Ga2ScN3 (Amm2), in the ScAl2N3 lattice
functional: HLE16
calculated lowest direct band-gap energy E_dir: 1.800 eV

C3ClN (P21/m), at 3 GPa
functional: HSE06+D3
calculated lowest direct band-gap energy E_dir: 4.709 eV
directional harmonic mean hole mass ⟨1/m_h*⟩⁻¹: 1.172 m_0

PbSnSr2O6 (C2/m)
functional: optB88-vdW
calculated lowest direct band-gap energy E_dir: 0.803 eV

Sn3HfS6Se2 (P3m1), -1.5% isotropic strain within the (10-10) plane
functional: HSE06+D3
calculated lowest direct band-gap energy E_dir: 1.628 eV
elastic strain energy: 3.083 meV per atom
average in-plane stress (σ_xx + σ_yy)/2 (tensile > 0): -1.204 GPa

GaHgInF6 (P312)
functional: SOGGA11-X
calculated lowest direct band-gap energy E_dir: 4.009 eV
median ħω of optical transitions: 8.937 eV

Cd2ZnC10N4O8H14Cl4 (P-1)
functional: DFT-r2SCAN
calculated lowest direct band-gap energy E_dir: 2.925 eV

CuNa2AsO4 (P1), in the Ag2CuAsO4 lattice
functional: DFT-HSE06
calculated lowest direct band-gap energy E_dir: 2.260 eV

CdI2-type HfSe2
functional: vdW-DF2
calculated lowest direct band-gap energy E_dir: 1.476 eV
lab value: smallest direct gap 2.02 eV (1T, reflectivity)

TiP2O6F2 (P-3m1)
functional: evGW0@r²SCAN
calculated lowest direct band-gap energy E_dir: 5.640 eV

SnTi2HfS8 (P3m1), at 1 GPa
functional: B3PW91
calculated lowest direct band-gap energy E_dir: 1.694 eV

C10H12N2 (Cc)
functional: r²SCAN0
calculated lowest direct band-gap energy E_dir: 4.827 eV

Pb2Lu2O7 (Fd-3m), in the Lu2Ru2O7 lattice
functional: DFT-PBEsol
calculated lowest direct band-gap energy E_dir: 1.593 eV

Ge6SSe4Te (Cm), at 4.5 GPa
functional: DFT-HSE06
calculated lowest direct band-gap energy E_dir: 0.393 eV

Al5Ga2P7 (R3m)
functional: HLE17
calculated lowest direct band-gap energy E_dir: 2.558 eV

Nb2O5 (P-1), at 12 GPa
functional: HSE06+D3
calculated lowest direct band-gap energy E_dir: 3.744 eV
directional harmonic mean hole mass ⟨1/m_h*⟩⁻¹: 1.025 m_0
lab value: Nb2O5 (orthorhombic, Pbam) at ambient pressure: band gap 3.5 eV

C4H4FN3O (P21/c)
functional: HSE06+D3
calculated lowest direct band-gap energy E_dir: 4.574 eV